First-principles data

* TiTaSTe₃ [P3m1, trigonal]: HSE06+D3(BJ) volume 22.8 Å3/atom
* B₄P₃Bi [I4̄2m, tetragonal]: HSE06 volume 13.2 Å3/atom
* GaAl₄N₅ [Imm2, orthorhombic]: N12 volume 10.3 Å3/atom
* barium tungstate [I4₁/amd, tetragonal]: SevenNet-0 (machine-learned potential) volume 20.1 Å3/atom
* InGeP [P3m1, trigonal]: PBEsol volume 20.5 Å3/atom
* TaTi₃C₄ [Pm3̄m, cubic]: r²SCAN volume 10.4 Å3/atom
* Ti3Mo5 [P4/mmm], -1.2% biaxial strain in the (110) plane: HSE06 volume 15.4 Å3/atom
* Ni₂AuAl [F4̄3m, cubic]: r²SCAN volume 12.9 Å3/atom
* MgCu2TiTe4 [Fmm2]: CHGNet 0.3.0 (machine-learned potential) volume 29.1 Å3/atom
* cubic perovskite BaNpO₃: PBEsol volume 16.6 Å3/atom
* MgLa2SiO6 [R-3], -2.4% biaxial strain in the (0001) plane: r²SCAN volume 10.7 Å3/atom
* LaPdGa [P6̄m2, hexagonal]: PET-OMAD-S (machine-learned potential) (remark: doubtful: it relaxed to a cell whose proportions differ from the given one's by over 8%) volume 21.7 Å3/atom
* Ni₉AlSn₂ [I4/mmm, tetragonal], I4/mmm configuration, 67% heteroatomic pairs: PBEsol volume 11.9 Å3/atom
* Ni₅Si₂ [C2/c, monoclinic]: r²SCAN volume 10.8 Å3/atom
* In₄Se₅S₃ [Cm, monoclinic], Cm configuration, 33% heteroatomic pairs: MACE-MPA-0+D3(BJ) (machine-learned potential) volume 24.6 Å3/atom
* Ru₂SiGe [P2₁, monoclinic]: r²SCAN volume 13.7 Å3/atom
* Sc₃Zr₂N₄ [R3̄m, rhombohedral]: HSE06 volume 13.0 Å3/atom
* Y₄N₂STeSe [P1̄, triclinic], P1̄ configuration, 80% heteroatomic pairs: SevenNet-l3i5+D3(BJ) (machine-learned potential) volume 21.9 Å3/atom
* NbWMn₂ [Fm3̄m, cubic]: r²SCAN volume 13.7 Å3/atom
* C10H10Br6IN2P [C2/m]: PET-MAD-S 1.6+D3(BJ) (machine-learned potential) volume 16.0 Å3/atom
* Rb₂TeBr₂Cl₂I₂ [C2/m, monoclinic], under uniaxial strain of -3% in the [010] direction: r²SCAN volume 37.4 Å3/atom
* Ga₂Bi₂Te₅ [P3̄m1, trigonal]: rev-vdW-DF2 volume 30.5 Å3/atom
* CuAu-ordered copper indium sulfide [P4̄m2, tetragonal], biaxially strained by -0.8% in the (001) plane: r²SCAN+D3(BJ) volume 20.8 Å3/atom; vs lab value: unstrained CuInS2 (I-42d): volume 21.22 Å³/atom (diffraction)
* LiCoC₂O₆ [R3̄, rhombohedral]: HSE06 volume 8.6 Å3/atom
* Sc₆MnTeSe [P6̄2m, hexagonal]: MACE-MPA-0 (machine-learned potential) volume 20.9 Å3/atom
* Fe₃CoPdNi [P4mm, tetragonal]: EAM (force field) (remark: doubtful: it relaxed to a cell whose proportions differ from the given one's by over 8%) volume 12.0 Å3/atom
* Pd₃Co [P6₃/mmc, hexagonal]: PET-OMat-S (machine-learned potential) volume 14.4 Å3/atom
* Ca4Ni4Al [C2/m]: MACE-MPA-0 (machine-learned potential) volume 20.9 Å3/atom
* RuPtP [F4̄3m, cubic], biaxially strained by -1% in the (110) plane: PET-OMAD-S (machine-learned potential) volume 14.1 Å3/atom
* Zr₂SnS₃Se₃ [P3m1, trigonal]: r²SCAN+rVV10 volume 24.2 Å3/atom
* Sr₂NaAuO₄ [P4/mmm, tetragonal]: LDA volume 14.0 Å3/atom
* ScAgSe₂ [P3̄m1, trigonal], biaxially strained by +1.5% in the (101̄0) plane: HSE06 volume 22.3 Å3/atom